{"formula": "Ta2Ru5Co", "sg": "No. 123", "case": "neutral vacancy on the Ta sublattice (VTa) (next to 4 Co and 8 Ru), 32-atom simulation cell, with respect to the elemental phases", "xc": "r2SCAN+rVV10", "remark": "doubtful: it includes the strain energy of another functional's geometry", "E_f [eV]": 4.2}
{"formula": "Ti5Pt5Ge2Si3", "sg": "No. 44", "case": "neutral vacancy on the Ti sublattice (VTi) (site 1 of 3), 30-atom simulation cell, with respect to the elemental phases", "xc": "HSE06", "remark": "doubtful: it includes the strain energy of another functional's geometry", "E_f [eV]": 5.2}
{"formula": "UV2O6", "sg": "No. 162", "xc": "OFR2", "magnetic moment per atom [μB per atom]": 0.4}
{"formula": "matlockite-type BaFI", "sg": "No. 129", "case": "(100) surface plane, t_film = 6.9 Å", "xc": "PBEsol", "EA [eV]": 1.6}
{"formula": "hexagonal InGaO3", "sg": "P63/mmc", "case": "Rh substituting for In, 1 in 6", "xc": "DD-PBE0", "computed largest eigenvalue gap in the neighborhood of the Fermi level [eV]": 2.812, "computed energy of the lowest unoccupied state relative to the highest occupied state [eV]": 2.812, "experimental value": "undoped InGaO3 (β-Ga2O3 type, C2/m): band gap 3.3 eV (approximate)"}
{"formula": "NbW4Mo2", "sg": "Fmm2", "xc": "HSE06", "electronic density of states near the Fermi level (within about 0.2 eV) [states/eV per atom]": 0.335}
{"formula": "iron sesquioxide", "sg": "No. 167", "case": "Al on the Fe site (AlFe), 1-in-16 replacement", "xc": "PBEsol", "remark": "doubtful: the cells may be in different spin or electronic states, so their differences needn't come from the stated change", "energy of substitution [eV]": -4.1}
{"formula": "lithium ozonide", "sg": "No. 44", "xc": "PBEsol", "volume per atom [Å³/atom]": 9, "experimental value": "volume 9.78 Å³/atom (diffraction)"}
{"formula": "Y3MnAl3Ge2", "sg": "P-62m", "case": "neutral Y vacancy, 27-atom cell", "xc": "HSE06", "remark": "not the ground state; doubtful", "total magnetic moment per cell [μB]": 9.545}
{"formula": "Cs2PbCl2At2", "sg": "No. 139", "case": "(100) surface plane, t_film = 11.3 Å", "xc": "LDA", "IP [eV]": 5.5}
{"formula": "Y2PdAu3Al4", "sg": "P-4m2", "case": "Pt substituting for Pd, 1 in 4", "xc": "SOGGA11", "remark": "doubtful: it includes the strain energy of another functional's geometry", "energy of substitution [eV]": -0.5}
{"formula": "K2RuBr6", "sg": "C2/m", "xc": "HSE06", "magnetic moment per atom [μB per atom]": 0.2}
{"formula": "PdAl", "sg": "No. 198", "case": "Zr on the Pd site (ZrPd), 1-in-16 replacement", "xc": "PBEsol", "electronic density of states near the Fermi level (within about 0.4 eV) [states/eV per atom]": 0.279}
{"formula": "cubic perovskite TlMnCl3", "sg": "Pm-3m", "case": "neutral Tl vacancy, 30-atom cell, from the pure elements", "xc": "r2SCAN+rVV10", "E_f [eV]": 2.8}
{"formula": "Y5Sc3Sb8", "sg": "R-3m", "case": "neutral Sb vacancy (next to 3 Sc and 3 Y), 32-atom cell, from the pure elements", "xc": "HSE06", "remark": "doubtful: it includes the strain energy of another functional's geometry", "E_f [eV]": 3.4}
{"formula": "CsCNSe", "sg": "No. 62", "case": "(010) surface plane, t_film = 12.7 Å", "xc": "EV93", "IP [eV]": 4.8}
{"formula": "Ba5Ta4O15", "sg": "No. 164", "case": "H on the O site (HO) (site 3 of 3), 1-in-15 replacement", "xc": "LAK", "total magnetic moment per cell [μB]": 1, "maximum local spin moment [μB]": 0.442}
{"formula": "nickel(II) orthosilicate spinel", "case": "Li on the Ni site (LiNi), 1-in-8 replacement", "xc": "r2SCAN+rVV10", "total magnetic moment per cell [μB]": 13.06, "maximum local spin moment [μB]": 1.638}
{"formula": "CsO3Cl", "sg": "No. 160", "case": "(11-20) surface plane, t_film = 12.7 Å", "xc": "r2SCAN+rVV10", "EA [eV]": 0.8}
{"formula": "Cs2RbAsF6", "sg": "No. 225", "case": "(110) surface plane, t_film = 10.0 Å", "xc": "HSE06", "IP [eV]": 5.9}
{"formula": "TaMo2Si4", "sg": "No. 38", "xc": "MACE-MPA-0 (machine-learned potential)", "vt (polycrystal) [km s⁻¹]": 4.360, "elastic Debye temperature θD [K]": 595.8}
{"formula": "Cd5ZnS4Se2", "sg": "P1", "case": "Br substituting for S (site 1 of 4), 1 in 8", "xc": "r²SCAN", "length of lattice vector a [Å]": 4.186, "unit cell dimension b [Å]": 6.891, "unit-cell edge length c [Å]": 11.14, "⟨dNN⟩ (dopant site, 4-fold coordination) [Å]": 2.850, "change in average atomic volume [%]": 3.526}
{"formula": "Zr2MoSi2", "sg": "No. 127", "case": "neutral vacancy on the Mo sublattice (VMo), 30 atoms per supercell", "xc": "r²SCAN", "electronic density of states near the Fermi level (within about 0.4 eV) [states/eV per atom]": 0.397}
{"formula": "Ba2Cu2Cd2S5", "sg": "No. 12", "case": "(100) surface plane, t_film = 13.2 Å", "xc": "r2SCAN+SOC", "computed smallest direct gap [eV]": 1.461, "experimental value": "bulk Ba2Cu2Cd2S5 (C2/m): band gap 2.21 eV (UV-vis diffuse reflectance)"}
{"formula": "Ag3SbF12", "sg": "P-1", "case": "neutral Ag vacancy (2-fold site), 32-atom cell, from the pure elements", "xc": "PBEsol", "E_f [eV]": 2.9}
{"formula": "ZrTa2Pt2Se10", "sg": "No. 164", "case": "neutral vacancy on the Pt sublattice (VPt), 45 atoms per supercell", "xc": "OFR2", "electronic density of states near the Fermi level (within about 0.4 eV) [states/eV per atom]": 0.361}
{"formula": "Ca2AuAsO6", "sg": "No. 12", "xc": "r²SCAN", "harmonic average of the effective mass of holes over crystal directions [m0]": 3.838}
{"formula": "Ba3Pt7Sn2", "sg": "No. 12", "case": "neutral vacancy on the Sn sublattice (VSn), 36-atom simulation cell, with respect to the elemental phases", "xc": "HSE06", "remark": "doubtful: it includes the strain energy of another functional's geometry", "E_f [eV]": 1.3}
{"formula": "ScAg2ZnF7", "sg": "No. 44", "xc": "r²SCAN", "length of lattice vector a [Å]": 7.445, "unit cell dimension b [Å]": 10.61, "unit-cell edge length c [Å]": 7.789}
{"formula": "Al2AsN", "sg": "No. 8", "xc": "r²SCAN", "mass density [g/cm3]": 3.845, "average distance from each atom to its closest neighbor [Å]": 2.043, "length of lattice vector a [Å]": 6.189, "unit cell dimension b [Å]": 10.54, "unit-cell edge length c [Å]": 5.675, "β angle of the conventional unit cell [°]": 90.17}
{"formula": "V-phase Sc2AlSi2", "case": "Cd on the Al site (CdAl), 1-in-6 replacement", "xc": "MS-B86bl", "remark": "doubtful: it includes the strain energy of another functional's geometry", "energy of substitution [eV]": 0.4}
{"formula": "orthorhombic magnesium germanium nitride", "case": "Co on the Ge site (CoGe), 12.5% Co doping", "xc": "LDA", "total magnetic moment per cell [μB]": 4.999, "maximum local spin moment [μB]": 2.837}